DFT results

Compound  Space group  Case  Functional  Volume [Å³/atom]  measured
AlB3N4  No. 44  at 6 GPa  PBE+D3(BJ)  9  -
zinc-blende CdS  F-43m  -  PBEsol+D3(BJ)  24  volume 24.81 Å³/atom (diffraction)
Sr2MgWO6  I4/m  at 20 GPa  PET-MAD-S 1.6 (machine-learned potential)  11  -
Au2CuFe  No. 12  at 3 GPa  EAM (force field)  14  -
ordered W0.75Mo0.25Ge0.25Si1.75  No. 8  +1.2% biaxial strain in the (001) plane  PET-MAD-S 1.6 (machine-learned potential)  14  -
CGeSiSn  No. 156  -  r²SCAN  19  -
LaNiSi  I41md  -4.5% biaxial strain in the (001) plane  PET-OMat-S (machine-learned potential)  20  -
MoNbS3  No. 11  -  PET-MAD-S 1.6 (machine-learned potential)  17  -
C2GeIn4  No. 160  at 2 GPa  LDA  19  -
AuInO  No. 67  at 9 GPa  MACE-MPA-0 (machine-learned potential)  18  -
Fe4YZr  No. 216  -  GGA-PBEsol  15  -
Al10NbW  No. 148  -  r²SCAN  16  -
Fe2PdPt  No. 65  at 6 GPa  GGA-PBEsol  13  -
SSeW  No. 8  +0.8% biaxial strain in the (100) plane  PBE+D3(BJ)  19  -
silver plumbite  No. 15  +1.5% biaxial strain in the (001) plane  CHGNet 0.3.0 (machine-learned potential)  19  unstrained Ag2PbO2 (C2/c): volume 17.30 Å³/atom (diffraction)
BaBiIO2  No. 63  -  SevenNet-0 (machine-learned potential)  27  volume 24.69 Å³/atom (diffraction)